Task: estimate the MACE-MPA-0 (machine-learned potential) result for Cr₂TaHfC₄ (space group P2/m) (remark: not the ground state).
Answer: ΔE_f -0.3 eV atom⁻¹

Q: What does DFT-PBEsol give for Cu₂ZnGeS₄ (CZGS) (space group Ama2)?
A: The m_e* is 0.11 m_0.

Q: What does DFT-PBEsol give for CuNiO₂ (space group Pmmm) (-1% uniaxial strain along [010])?
A: The mean atomic volume is 10 Å³/atom.

Q: What does DFT-r2SCAN give for In₂AlSe₄ (space group I4̄)?
A: The mean atomic volume is 29 Å³/atom.

Task: estimate the DFT-r2SCAN result for MoPd₄ (space group I4/mmm).
Answer: calculated density 11.59 g/cm³, average nearest-neighbor distance 2.737 Å, lattice constant a 2.743 Å, c-axis length 19.87 Å and mean distance d_avg of the 12 nearest atoms from the Pd site 2.773 Å

Q: What does DFT-PBEsol give for ScFeGe (space group I4/mmm) (spins alternating (001) planes)?
A: The total magnetic moment per atom is 0.0 μB/atom.

Task: estimate the SevenNet-0 (machine-learned potential) result for Ag₄Cu₃Al (space group I4/mmm) (+3.6% uniaxial strain along [001]).
Answer: strain energy 2.305 meV/atom and axial stress under uniaxial loading (tensile positive) 1.463 GPa

Q: What does r2SCAN+rVV10 give for HgGeSe (space group P3m1)?
A: The reflectance R at λ = 589 nm is 48.24 %, the refractive index n (λ = 589 nm) is 4.456, the 589 nm extinction coefficient is 2.161, the refractive index n (λ = 193 nm) is 0.761 and the 193 nm extinction coefficient is 1.970.

Q: What does DFT-PBEsol give for Hf₃ZrPd₄Ge₄ (space group Cm) (-1% uniaxial strain along [100])?
A: The computed bandgap energy is 0.0 eV.

Task: estimate the DFT-r2SCAN result for Pb2HgZn2Se5 (space group R3m).
Answer: ΔE_f -0.5 eV atom⁻¹

Q: What does DFT-PBEsol give for Au3AsS4 (space group I-42m)?
A: The mean atomic volume is 22 Å³/atom.

Q: What does DFT-HSE06 give for RbBr3 (space group R-3m) (on the lattice of KBr3)?
A: The computed E_g^dir is 3.674 eV, the elastic modulus C11 is 10.63 GPa, the elastic modulus C12 is 11.16 GPa, the elastic modulus C13 is 12.59 GPa, the elastic modulus C33 is 22.07 GPa and the elastic modulus C44 is -1.19 GPa.

Task: estimate the DFT-PBEsol result for TaTiSn₂Se₈ (space group C2/m).
Answer: density of states N(E) averaged over approximately E_F ± 0.4 eV 0.420 states/eV per atom

Q: What does HSE06+D3 give for Ga₂TeS (space group P3̄m1) (+1.6% uniaxial strain along [1-100])?
A: The computed bandgap energy is 0.6 eV.

Q: What does MACE-MPA-0+D3(BJ) (machine-learned potential) give for C₃H₅AuClN (space group P2₁/m) (at 1 GPa) (remark: without LO-TO splitting)?
A: The top zone-centre optical mode is 3085 cm⁻¹.

Task: estimate the DFT-r2SCAN result for Ta₃CuAu₂Zn₆ (space group Cmmm).
Answer: lattice constant a 4.009 Å, b-axis length 12.04 Å, c-axis length 7.563 Å, calculated density 12.67 g/cm³ and average nearest-neighbor distance 2.695 Å

Task: estimate the DFT-PBEsol result for MgCd4S3Se2 (space group C2/m).
Answer: density of states N(E) averaged over approximately E_F ± 0.2 eV 0.048 states/eV per atom

Q: What does DFT-HSE06 give for CoPt (space group Pnma)?
A: The density of states N(E) averaged over approximately E_F ± 0.2 eV is 0.374 states/eV per atom, the spin polarisation in the vicinity of the Fermi level is -36.87 % and the maximum site-projected spin moment is 2.440 Bohr magnetons.
Measurements on CoPt (CuAuI type, P4/mmm) find an ordered moment of 1.6 μB (for Co, atomically ordered).

Q: What does DFT (LDA) give for BaVO₃ (space group Pm3̄m) (+3% uniaxial strain along [111], other dimensions held) (remark: doubtful)?
A: The total magnetic moment per atom is 0.0 μB/atom.

Q: What does PET-OMat-S (machine-learned potential) give for Zr₄MnPdP₂ (space group Pm)?
A: The Hill shear modulus is 49.52 GPa, the VRH Young's modulus is 132.4 GPa, the ν_H is 0.337, the polycrystalline longitudinal sound velocity is 5.392 km/s, the polycrystalline shear wave velocity is 2.676 km/s and the Debye characteristic temperature from elastic data is 343.4 K.

Task: estimate the LAK result for VHfTaO₆ (space group P4₂nm) (remark: doubtful: it includes the strain energy of another functional's geometry).
Answer: ΔE_f -3.4 eV atom⁻¹

Task: estimate the DFT-r2SCAN result for Nb₃Ru₅Ir₄ (space group Pmmm) (on the lattice of Nb3Ru5Co4).
Answer: Debye characteristic temperature from elastic data 519.0 K

Task: estimate the DFT-HSE06 result for NpIr₂ (space group Fd3̄m).
Answer: computed bandgap energy 0.0 eV
Experimentally, it has a band gap of 0 eV (a metal, no gap).

Task: estimate the HSE12s result for InAg₆Al (space group P4/mmm).
Answer: computed bandgap energy 0.0 eV